First-principles data

## Y0.5La0.5OF (P4/nmm), disordered solid solution
DFT (r2SCAN) results
E_f: -4.15 eV/atom

## SrO0.5N1.5 (I4/mmm), disordered solid solution
DFT (r2SCAN) results
E_f: -0.92 eV/atom

## BaAu2Bi4 (Cmmm)
r2SCAN+rVV10 results
E_f: -0.33 eV/atom

## TiBrCl (Pmn21)
r2SCAN+U+rVV10 results
E_f: -1.67 eV/atom

## Ce2OBr3 (C2/m)
r2SCAN+rVV10 results
E_f: -2.58 eV/atom

## SnTaSe4 (C2/c)
r2SCAN+rVV10 results
E_f: -0.58 eV/atom

## Cu2.25Ag0.75AsS4 (Pmn21), disordered solid solution
DFT (r2SCAN) results
E_f: -0.23 eV/atom

## BaMg2O3 (Immm)
DFT (r2SCAN) results
E_f: -2.85 eV/atom

## PbZr0.75Hf0.25O3 (Pbam), disordered solid solution
DFT (r2SCAN) results
E_f: -2.72 eV/atom

## NiAs-type PtPb
DFT (r2SCAN) results
E_f: -0.31 eV/atom
measured: formation enthalpy = -69.39 kJ/mol, or -0.3596 eV/atom (high-temperature direct synthesis calorimetry)

## Sc0.75Gd1.25O3 (Ia-3), disordered solid solution
DFT (r2SCAN) results
E_f: -3.73 eV/atom

## Sr0.381Ba0.619TiO3 (Pm-3m), disordered solid solution
DFT (r2SCAN) results
remark: The cell didn't keep the structure that is given, since the atoms of one kind of site moved 0.11 Å together, so its values are those of a distorted form
E_f: -3.42 eV/atom

## quadruple perovskite YCu3Fe4O12 (Im-3)
r2SCAN+U results
E_f: -1.61 eV/atom

## SrZr0.125Sn0.875O3 (Pnma), random alloy
DFT (r2SCAN) results
E_f: -2.62 eV/atom

## CdS0.1Te0.9 (P63mc), disordered solid solution
r2SCAN+rVV10 results
E_f: -0.53 eV/atom

## Zn0.75Cu0.25O (P63mc), disordered solid solution
DFT (r2SCAN) results
E_f: -1.33 eV/atom

## Sn0.37Hf0.63Se2 (P-3m1), disordered solid solution
r2SCAN+rVV10 results
E_f: -1.10 eV/atom

## Pt0.743Po0.257S2 (P-3m1), disordered solid solution
r2SCAN+rVV10 results
E_f: -0.29 eV/atom

## La4Se3 (R-3m)
r2SCAN+rVV10 results
E_f: -1.88 eV/atom

## Sr3VTiO7 (I4/mmm), disordered solid solution
r2SCAN+U results
E_f: -3.20 eV/atom

## Tl2PtI4Br2 (C2/m)
r2SCAN+rVV10 results
E_f: -0.53 eV/atom

## Cr2Ga0.75Al0.25C (P63/mmc), disordered solid solution
DFT (r2SCAN) results
E_f: -0.10 eV/atom

## Fe3Sb4O6F6 (R3m)
r2SCAN+U results
E_f: -1.98 eV/atom

## Ba3Pd20O40 (Cm)
DFT (r2SCAN) results
E_f: -0.78 eV/atom